Simulation summary

crystal, symmetry, case, method, remark, result, experiment
Y2HfZrN2O4, "C2, #5", lattice fixed to that of La2HfZrN2O4, rev-vdW-DF2, -, calculated minimum vertical band gap 2.632 eV, -
Ge8SiC, "Imm2, #44", (001) in-plane biaxial strain of -2.4%, DFT-PBEsol, without LO-TO splitting, highest Γ-point phonon frequency 505 cm⁻¹, -
NbAs (niobium monoarsenide), "I4_1md, #109", (100) in-plane biaxial strain of +2.4%, BLYP, -, mean atomic volume 19.4 Å3/atom, unstrained NbAs (I41md): volume 17.39 Å³/atom (diffraction)
CdY2Ag, "P4/mmm, #123", (001) in-plane biaxial strain of +2.4%, HISS, -, wavenumber of the lowest-lying optical phonon at the Brillouin zone centre (negative if imaginary) 66.86 cm⁻¹, -
MgHf3C, "Pm-3m, #221", -, BLYP, -, density of electronic states g(E) within roughly 0.2 eV on either side of the Fermi level 0.457 states/eV per atom, -
A15 Nb3Au, -, (110) in-plane biaxial strain of -0.5%, vdW-DF3-opt2, -, calculated Eg 0.00 eV, "unstrained Nb3Au (A15, Pm-3n): band gap 0 eV (a metal, no gap)"
Al2C, "P6_3/mmc, #194", -, HISS, -, calculated Eg 0.64 eV, -
SrLa2Au, "P4mm, #99", -, DFT-r2SCAN, -, ρλ figure of merit for c-axis transport 25.60 10⁻¹⁶ Ω m², -